With DFT-HSE06, we obtain for CoFeAlO4 in Imma, No. 74 a Heyd–Scuseria–Ernzerhof (HSE06) energy gap Eg of 1.67 eV.
Calculations on KPbO(BO3) in P21/m, No. 11 with DD-r2SCANH with spin-orbit coupling yield a DD-r²SCANH Eg(min. direct) − Eg(fundamental) of 0.13 eV.
Calculations on Cs2SrMgBi2 in Pccm, No. 49 with DFT-PBE yield a heat of formation of -0.59 eV/atom.
With DFT-PBE, we obtain for RbSbS2 in P-1, No. 2 a calculated smallest direct band-gap energy Eg,dir of 1.93 eV.
With DFT-r2SCAN, we obtain for KMgFeTe3 in Cmcm, No. 63 a largest atomic magnetic moment of 3.50 μ_B, a magnetization of 0.00 T and an energy gain of the FM state over the most stable alternative spin configuration of -230 meV per magnetic atom.
With DFT-r2SCAN, we obtain for ThIr2As2 in P4/nmm, No. 129 (remark: the magnetic order is undecided) a net magnetic moment μ of 0.00 μB/atom.
Calculations on RbZnP in P63/mmc, No. 194 with DFT-HSE06 yield a heat of formation of -0.48 eV/atom.
With r2SCAN+rVV10, we obtain for KSnF5 in P4/mmm, No. 123 a heat of formation of -2.89 eV/atom.
Calculations on CsZnAuS2 in Cmme, No. 67 with r2SCAN+rVV10 yield a net magnetic moment μ of 0.00 μB/atom.
With r2SCAN+U, we obtain for AgCoF5 in P4/m a calculated bandgap of 1.11 eV.
With DFT-r2SCAN, we obtain for Y4GaSb in I4mm, No. 107 a largest atomic magnetic moment of 0.17 μ_B, a magnetization of 0.09 T, a spin polarization ratio at the Fermi energy (absolute value) of 15 % and an energy gain of the FM state over the most stable alternative spin configuration of 5 meV per magnetic atom.
With DFT-r2SCAN, we obtain for Hf5Te4 in I4/m, No. 87 a modulus of rigidity of 37 GPa and a Young's modulus E of 98 GPa.
Calculations on filled skutterudite LaFe4P12 with DFT-r2SCAN yield a net magnetic moment μ of 0.00 μB/atom.
With DFT-r2SCAN, we obtain for Cs2Li2TiO4 in P-1 a calculated bandgap of 4.71 eV.
With DD-RSH-CAM with spin-orbit coupling, we obtain for CsMgP in P4/nmm, No. 129 an offset of the lowest direct gap above the band gap calculated with DD-RSH-CAM of 0.04 eV.
Calculations on Mn2(SO4)3 in Pbcn, No. 60 with r2SCAN+U yield a mass per unit volume of 3.08 g/cm3. In the lab, Mn2(SO4)3 (phase not stated) shows a density of 3.24 g/cm³ (specific gravity).
With r2SCANh, we obtain for Ba2NdBiO6 in C2/m a V/N of 16.6 Å³/atom.
Calculations on LiBaBi in P4/nmm, No. 129 with DFT-r2SCAN yield a calculated smallest direct band-gap energy Eg,dir of 0.56 eV.
Calculations on Ra2ZnBi2 in Ibam with r2SCAN+rVV10 yield a mass per unit volume of 7.80 g/cm3, an energy above the convex hull of competing phases of -39 meV atom⁻¹ and a cohesive energy (E_coh) of 2.86 eV/atom.
Calculations on PbF4 in F222, No. 22 with DFT-PBE yield a mass per unit volume of 3.70 g/cm3, an energy above the convex hull of competing phases of 27 meV atom⁻¹ and a cohesive energy (E_coh) of 3.32 eV/atom. In the lab, PbF4 (I4/mmm) shows a cohesive energy of 3.02 eV per atom (heats of formation). In the lab, PbF4 (tetragonal, I4/mmm) shows a density of 6.7 g/cm³ (298 K).
With r2SCAN+U, we obtain for Rb5Fe4O9 in C2, No. 5 a mass per unit volume of 4.15 g/cm3, an energy above the convex hull of competing phases of 47 meV atom⁻¹ and a density of states at the Fermi energy of 0.43 per eV per atom.
Calculations on NaCaIrH6 in F-43m, No. 216 with DFT-r2SCAN yield a V/N of 10.2 Å³/atom.
Calculations on wolframite NiWO4 with DFT-r2SCAN yield a mass per unit volume of 8.00 g/cm3.
With r2SCAN+rVV10, we obtain for Cs2ZnCl2F2 in Cmcm, No. 63 a V/N of 26.0 Å³/atom.
With HSE06+D3, we obtain for SrBiSe2F in P4/nmm, No. 129 a V/N of 24.0 Å³/atom.
With DFT-r2SCAN, we obtain for Cs4Pb9 in R32 a net magnetic moment μ of 0.00 μB/atom.
With r2SCAN+rVV10, we obtain for SrTa2F12 in P2/m, No. 10 a mass per unit volume of 4.53 g/cm3, an energy above the convex hull of competing phases of 44 meV atom⁻¹ and a cohesive energy (E_coh) of 5.62 eV/atom.
With DFT-r2SCAN, we obtain for NaScF4 in P2/c, No. 13 a mass per unit volume of 2.95 g/cm3 and a cohesive energy (E_coh) of 5.28 eV/atom.
Calculations on PdReCl6 in P21/c, No. 14 with r2SCAN+rVV10 yield a mass per unit volume of 4.46 g/cm3 and a cohesive energy (E_coh) of 3.34 eV/atom.
With DFT-PBE, we obtain for Mn2S7 in C2 a heat of formation of -0.36 eV/atom.
With DFT-HSE06, we obtain for Pb2WO5 in C2/c, No. 15 a calculated smallest direct band-gap energy Eg,dir of 3.06 eV. In the lab, it shows a band gap of 3.4 eV (powder, UV/Vis reflectance edge).
Calculations on perovskite YbFeO3 with r2SCAN+U yield a mass per unit volume of 8.33 g/cm3 and an energy above the convex hull of competing phases of 16 meV atom⁻¹. Measurements on it find a density of 8.35 g/cm³ (orthorhombic).